Compound; Symmetry; System; Method; Remark; net spin moment [Bohr magnetons per atom]; experimental value
Fe4Pt5; I4/mmm; -; HISS; doubtful: the cells may be in different spin or electronic states, so their differences needn't come from the stated change; 1.8; -
iron cobalt silicide (Fe8Co2Si); #12; (001)-oriented surface, 11.9 Å thick film; PBEsol; -; 1.9; -
VPtSe3Te; #6; -; LDA; -; 0.1; -
GdPdAl; P-62m; (10-10) surface, 12.4 Å film; PBEsol; -; 2.4; -
scandium nickel arsenide (Sc2NiAs); -; (010) surface slab, slab thickness of about 9 Å, indexed in the ordered cell, Ni atoms nearest the surface replaced with Au; PBEsol; -; 0.1; -
VSn2S4Se2; #12; -; HSE06+D3(BJ); -; 0.1; -
PdNi3; R-3m; -; PBEsol+SOC; -; 0.5; Ni0.75Pd0.25 (alloy, Fm-3m): saturation moment per atom 0.59 μB
Co2Al3 intermetallic; #139; (101)-oriented surface, 8.6 Å thick film; LDA; -; 0.2; -
strontium cobalt germanide (SrCoGe2); #166; (11-20)-oriented surface, 4.0 Å thick film; vdW-DF-cx; -; 0.0; -
FePt2Au intermetallic; #123; (110)-oriented surface, 3.9 Å thick film; r2SCAN+SOC; -; 1.0; -
TaRuCoGa; F-43m; (110) surface, 6.4 Å film; HISS; -; 0.3; -
CoPt2O6; -; (10-10) film, about 13 Å thick (on the ordered crystal's own axes), with Se for the outermost O; HSE06; -; 0.4; -
MnGa12 intermetallic; #204; (001)-oriented surface, 3.7 Å thick film; r2SCAN; -; 0.3; -
Co3B; Pnma; (100) surface, 5.1 Å film; HSE06; -; 1.4; -
iridium nickel oxide (Ir2NiO6); #136; (001)-oriented surface, 13.9 Å thick film; r2SCAN; -; 0.3; -
CoPdNi2 intermetallic; #156; -; r2SCAN; -; 1.0; -
Hf4MnRh3 intermetallic; #123; (110)-oriented surface, 6.8 Å thick film; HISS; -; 0.3; -
RuPd2Pt6; Immm; -; PBEsol; doubtful; 0.2; -
Sc2Ni2Zn; -; (010) film, about 8 Å thick (on the ordered crystal's own axes), with Pt for the outermost Ni; optPBE-vdW; -; 0.0; -
triiron aluminide; -; (10-10) surface slab, approximately 9 Å in thickness, {10-10}-oriented in the parent hexagonal frame, manganese in place of the outermost iron; PBEsol; -; 1.2; -
TiW2Mn intermetallic; #129; (100)-oriented surface, 4.3 Å thick film; r2SCAN; doubtful; 0.7; -
Y3Au2Zn3 intermetallic; -; (010) surface slab, slab thickness of about 10 Å, indexed in the ordered cell, Y atoms nearest the surface replaced with Gd; PBEsol; -; 0.9; -
MoTlOI4; #5; two-dimensional (2D) nanosheet, layer number N = 1; rVV10; not the ground state; 0.1; -
Fe3Pd5 intermetallic; #123; (110)-oriented surface, 3.8 Å thick film; HSEsol; -; 1.5; -
IrCoGa2 intermetallic; #123; (110)-oriented surface, 8.3 Å thick film; LDA; -; 0.0; -
Co2Cu2Al intermetallic; #139; -; HISS; doubtful: the run may have ended in a false, metastable or unconverged electronic or spin state; 0.7; -
Ba2TiMnSe6; -; (10-10) film, about 12 Å thick, with S for the outermost Se; r2SCAN; -; 0.3; -
(110)-oriented triclinic copper tungstate surface; -; 3.4 Å thick film; HSE06; not the ground state; 0.2; -
(001)-oriented perovskite InCrO3 surface; -; 5.2 Å thick film; HISS; not the ground state; 0.6; -
ruthenium indium iodide (RuInI6); #5; -; LDA; -; 0.1; -
GdVO4; -; (100) film, about 7 Å thick, with Se for the outermost O; HSE06; -; 1.2; -
manganese gallium germanide (MnGaGe); #139; (001)-oriented surface, 11.5 Å thick film; PBEsol; -; 0.7; -